DFT results

Task: estimate the WC result for Nb2Pd3 [Immm, No. 71] (-3% uniaxial strain along [010]).
Answer: density of states N(E) averaged over approximately EF ± 0.2 eV 0.732 states/eV per atom

Task: estimate the DFT (r2SCAN) result for Al5C3N [P6_3mc, No. 186] (+1% uniaxial strain along [11-20]).
Answer: strain energy per atom 1.067 meV per atom and uniaxial normal stress (compression negative) 3.011 GPa

Q: What does r²SCAN+D3(BJ) give for MgY2F8 [C2/m, No. 12]?
A: The formation energy from the elements is -4.30 eV/atom.

Measurements on unstrained Ga2O3 (monoclinic beta, C2/m) find a highest zone-centre phonon of 766.9 cm⁻¹ (single crystal, 293 K, polarized micro-Raman).
Task: estimate the hybrid DFT (HSE06) result for Ga2O3 [Pbcn, No. 60] (+2% uniaxial strain along [001]) (remark: without LO-TO splitting).
Answer: highest phonon wavenumber at q = 0 (without LO–TO splitting) 718 cm^-1

Task: estimate the DFT (r2SCAN) result for Ti2TaC3 [P-3m1, No. 164].
Answer: mean atomic volume 10.5 Å3/atom

Q: What does hybrid DFT (HSE06) give for Ti6AgTe2 [P-62m, No. 189]?
A: The calculated electronic band gap is 0.00 eV.

Q: What does DFT (r2SCAN) give for Ba4SbI5 [C2/m, No. 12]?
A: The formation energy from the elements is -2.03 eV/atom.

Q: What does hybrid DFT (HSE06) give for Na2BaSrSb2 [P-4m2]?
A: The mean atomic volume is 39.2 Å3/atom.

Task: estimate the DFT (r2SCAN) result for HfTi2WN4 [Pmm2, No. 25].
Answer: mean atomic volume 10.1 Å3/atom

Q: What does DFT (r2SCAN) give for RuCuAl2 [R3m, No. 160] (on the lattice of AgCuAl2)?
A: The avg. NN distance rNN is 2.627 Å and the average nearest-neighbor distance at the 12-coordinate Ru site is 2.721 Å.

Q: What does hybrid DFT (HSE06) give for YZrSb [P4/nmm, No. 129]?
A: The lowest q = 0 optical phonon frequency ν_opt (minus sign if imaginary) is 91.34 cm^-1.

Task: estimate the DFT (r2SCAN) result for Ta2Hf3VC3 [P3m1, No. 156].
Answer: formation energy from the elements -0.64 eV/atom

Task: estimate the DFT (PBEsol) result for Ta5NbS6 [P-31m, No. 162].
Answer: density of states N(E) averaged over approximately EF ± 0.4 eV 0.564 states/eV per atom, highest Gamma-point phonon wavenumber of the calculated cell 394.2 cm^-1 and formation energy referenced to the P63/mmc phases of NbS and TaS -2.224 meV per atom

Q: What does DFT (PBEsol) give for CoPt8 [I4/mmm, No. 139]?
A: The lowest q = 0 optical phonon frequency ν_opt (minus sign if imaginary) is 93.22 cm^-1.

Q: What does DFT (LDA) give for KRbAuBr3F [Pm, No. 6]?
A: The density of states N(E) averaged over approximately EF ± 0.2 eV is 0.418 states/eV per atom.

Q: What does PET-OMat-S (machine-learned potential) give for InGa3As3N [Pm, No. 6] (remark: without LO-TO splitting)?
A: The highest phonon wavenumber at q = 0 (without LO–TO splitting) is 519 cm^-1.

Q: What does SevenNet-0 (machine-learned potential) give for BiNbO4 [Cmc2_1, No. 36] (+1.5% uniaxial strain along [010])?
A: The strain energy per atom is 0.675 meV per atom and the uniaxial normal stress (compression negative) is 0.954 GPa.

Q: What does PET-OMat-S (machine-learned potential) give for K2ScTlI6 [R3, No. 146]?
A: The formation energy from the elements is -1.34 eV/atom.

Q: What does DFT (r2SCAN) give for Ba2IrNiO6 [Fm-3m] (+2% biaxial strain in the (001) plane)?
A: The lowest q = 0 optical phonon frequency ν_opt (minus sign if imaginary) is 113.9 cm^-1.

Q: What does DFT (r2SCAN) give for Al3P2As [P63mc]?
A: The density is 2.829 g/cm^3, the avg. NN distance rNN is 2.389 Å, the a-axis length is 3.912 Å, the cell length c is 19.30 Å and the average nearest-neighbor distance at the 4-coordinate Al site is 2.401 Å.

Q: What does DFT (r2SCAN) give for VRhGe [F-43m]?
A: The formation energy from the elements is -0.49 eV/atom.

Task: estimate the HISS result for YAlF6 [Fm-3m, No. 225] (-1.5% biaxial strain in the (001) plane).
Answer: mean atomic volume 15.2 Å3/atom

Q: What does MACE-MPA-0 (machine-learned potential) give for Cd4SnTe5 [I4/mmm]?
A: The lowest q = 0 optical phonon frequency ν_opt (minus sign if imaginary) is 23.43 cm^-1.

Q: What does DFT (r2SCAN) give for SnGePb [P3m1, No. 156] (remark: without LO-TO splitting)?
A: The highest phonon wavenumber at q = 0 (without LO–TO splitting) is 213 cm^-1.